Simulation summary

formula & space group & system & method & remark & result & experiment \\
\hline
Gd2Ag2Ge3 & P21/m & - & PBE+U & - & volume 21.1 Å³/atom & - \\
NbReS4 & - & two-dimensional (2D) nanosheet & DFT (PBE) & - & calculated band gap 1.22 eV & - \\
orthorhombic PdSn & - & - & DFT (PBEsol) & - & density of states within about 0.2 eV of the Fermi level 0.234 states/eV per atom & - \\
rhombohedral Al2PSb & R3m, #160 & under biaxial strain of -1% in the (10-10) plane & DFT (PBEsol) & - & calculated smallest direct gap 0.309 eV & - \\
rhombohedral Zr2PtNiSn2 & R3m, #160 & - & DFT (PBEsol) & - & electron effective mass 0.84 m_e & - \\
double perovskite Sr2AlTaO6 & Fm-3m, #225 & - & HSE06@PBE & - & calculated smallest direct gap 5.445 eV & - \\
monoclinic GeSiN2O & Cm, #8 & under biaxial strain of +1% in the (001) plane & CHGNet 0.3.0+D3(BJ) (machine-learned potential) & - & energy relative to the unstrained cell 1.225 meV/atom; mean in-plane stress, positive in tension 1.546 GPa & - \\
Sn4Si & R-3m & - & HSE06 hybrid DFT & - & calculated band gap 0.00 eV & - \\
hexagonal TaSTe & P-6m2, #187 & - & DFT-LDA & - & density of states within about 0.2 eV of the Fermi level 1.081 states/eV per atom & - \\
CdMnS2 & R-3m & - & MACE-MPA-0 (machine-learned potential) & - & elastic constant C44 25.17 GPa; highest zone-centre vibration of the computed cell 257.3 cm⁻¹; Poisson's ratio (Hill average) 0.339; longitudinal speed of sound in a polycrystal 4.667 km/s; transverse speed of sound in a polycrystal 2.302 km/s; elastic Debye temperature 286.3 K & - \\
2H-AlP & - & - & DFT (PBE) & - & volume 20.9 Å³/atom & - \\
GaP & - & - & MS2 & without LO-TO splitting & highest zone-center phonon 374 cm-1 & highest zone-centre phonon = 367 cm⁻¹ (zinc blende, Raman spectroscopy) \\
HfTiNbN3 & P3m1 & - & optB88-vdW & - & volume 10.7 Å³/atom & - \\
monoclinic Sn3GeO8 & C2/m, #12 & - & DFT (PBE) & - & lattice constant a 9.441 Å; lattice constant b 6.328 Å; lattice constant c 4.766 Å; density 6.494 g/cm³; mean distance to the nearest neighbour 1.990 Å; β of the conventional cell 90.23 ° & - \\
TaWC2 & Imm2 & - & DFT (PBE) & - & volume 10.9 Å³/atom & - \\
monoclinic TlNiTi3O8 & Cm, #8 & - & PBE+U & - & magnetic moment 0.00 μB/atom & - \\
monoclinic AuAlCl4 & C2/m, #12 & - & PBE+D3(BJ) & - & formation energy -1.00 eV/atom & - \\
rhombohedral CrMoCSi & R3m, #160 & - & DFT (PBEsol) & - & volume 11.5 Å³/atom & - \\
tetragonal NbAlC2 & P4/mmm, #123 & - & PET-OMat-S (machine-learned potential) & - & elastic constant C44 148.3 GPa; Poisson's ratio (Hill average) 0.220; longitudinal speed of sound in a polycrystal 9.143 km/s; transverse speed of sound in a polycrystal 5.478 km/s; elastic Debye temperature 817.5 K & - \\
cubic Rb2WBr6 & Fm-3m, #225 & - & r2SCAN meta-GGA & - & volume 32.2 Å³/atom & volume = 32.06 Å³/atom (diffraction) \\
monoclinic Pb2ZrGeN4 & Cm, #8 & - & DFT-LDA & - & hole mass (harmonic mean over directions) 0.711 m_e & - \\
orthorhombic ZrTiSi2 & Pmn21, #31 & - & DFT (PBEsol) & - & longest distance from Zr to its first shell of neighbours 2.920 Å & - \\
rhombohedral LiAlO2 & R3m, #160 & pressure: 4.5 GPa & PET-OMat-S (machine-learned potential) & - & volume 8.8 Å³/atom & LiAlO2 (P41212) at ambient pressure: volume = 10.43 Å³/atom (345 K, diffraction) \\
Cd2SeTe & P3m1 & +3% biaxial strain in the (0001) plane, other dimensions held & DFT (PBE) & without LO-TO splitting & highest zone-center phonon 154 cm-1 & - \\